HfPtSi (space group F-43m, #216), +1.2% biaxial strain parallel to (001) / DFT-PBEsol / density: 11.98 g/cm³ / mean distance to the nearest neighbour: 2.625 Å / shortest distance from Hf to its first shell of neighbours: 2.625 Å / longest distance from Hf to its first shell of neighbours: 2.625 Å / strain normal to the (001) plane: -1.322 %
potassium iodide (KI) (space group Fm-3m, #225) / DFT-PBEsol / density: 3.196 g/cm³ / mean distance to the nearest neighbour: 3.507 Å / lattice constant a: 7.014 Å / mean distance from the K site to its 6 nearest neighbours: 3.507 Å [observed: density = 3.13 g/cm³ (cubic, specific gravity), a = 7.065 Å (single crystal)]
KNaF2 (space group P4/mmm) / DFT-PBEsol / density: 2.578 g/cm³ / mean distance to the nearest neighbour: 2.523 Å / mean distance from Na to its 6 nearest neighbours: 2.526 Å / mean distance from K to its 6 nearest neighbours: 2.526 Å
CaGe (space group Cmcm, #63) / DFT-PBEsol / density: 3.897 g/cm³ / mean distance to the nearest neighbour: 2.823 Å / lattice constant a: 4.492 Å / lattice constant b: 10.74 Å / lattice constant c: 3.980 Å / mean distance from the Ge site to its 2 nearest neighbours: 2.573 Å [observed: a = 4.57, b = 10.832, c = 3.998 Å (single crystal, 200 K, single-crystal X-ray diffraction, on the paper's own axes)]
Ta2VNbC2 (space group P3m1, #156) / DFT-PBEsol / density: 11.32 g/cm³ / mean distance to the nearest neighbour: 2.130 Å / lattice constant a: 3.054 Å / lattice constant c: 9.625 Å / mean distance from the Nb site to its 3 nearest neighbours: 2.175 Å
ZrTiN (space group P4/nmm) / DFT-PBEsol / density: 6.248 g/cm³ / mean distance to the nearest neighbour: 2.117 Å / lattice constant a: 2.989 Å / lattice constant c: 9.109 Å / mean distance from the Ti site to its 5 nearest neighbours: 2.104 Å
Al3PAs2 (space group I-4m2) / DFT-PBEsol / density: 3.282 g/cm³ / mean distance to the nearest neighbour: 2.420 Å / lattice constant a: 3.970 Å / lattice constant c: 16.80 Å / mean distance from the As site to its 4 nearest neighbours: 2.449 Å
C15 ZrMo2, +1.2% biaxial strain parallel to (001) / DFT-PBEsol / density: 8.724 g/cm³ / mean distance to the nearest neighbour: 2.804 Å / shortest distance from Mo to its first shell of neighbours: 2.660 Å / longest distance from Mo to its first shell of neighbours: 2.694 Å / strain normal to the (001) plane: -1.416 % [observed: unstrained ZrMo2 (C15 Laves, Fd-3m): density = 8605 kg/m³ (polycrystal, theoretical density from lattice constant, XRD)]
LiCuO2 (space group C2/m, #12) / DFT-PBEsol / density: 4.579 g/cm³ / mean distance to the nearest neighbour: 1.897 Å / lattice constant a: 5.730 Å / lattice constant b: 2.701 Å / lattice constant c: 5.508 Å / β of the conventional cell: 119.3 °
wurtzite ZnS (space group P63mc) / DFT-PBEsol / density: 4.206 g/cm³ / mean distance to the nearest neighbour: 2.319 Å / lattice constant a: 3.783 Å / lattice constant c: 6.208 Å / mean distance from the Zn site to its 4 nearest neighbours: 2.320 Å [observed: density = 4.089 g/cm³ (wurtzite 2H, X-ray density), a = 3.814, c = 6.258 Å (hexagonal)]
copper(I) bromide (CuBr) (space group P6_3mc, #186) / DFT-PBEsol / density: 5.457 g/cm³ / mean distance to the nearest neighbour: 2.414 Å / lattice constant a: 3.938 Å / lattice constant c: 6.499 Å / mean distance from the Br site to its 4 nearest neighbours: 2.420 Å [observed: a = 4.06, c = 6.66 Å (hexagonal, high-temperature phase above 384 C); CuBr (zincblende, F-43m): density = 5.169 g/cm³ (single crystal, 300 K, X-ray density)]
ScAuAl (space group P6_3mc, #186) / DFT (r2SCAN) / density: 8.105 g/cm³ / mean distance to the nearest neighbour: 2.693 Å / lattice constant a: 4.424 Å / lattice constant c: 6.500 Å / mean distance from the Al site to its 10 nearest neighbours: 2.886 Å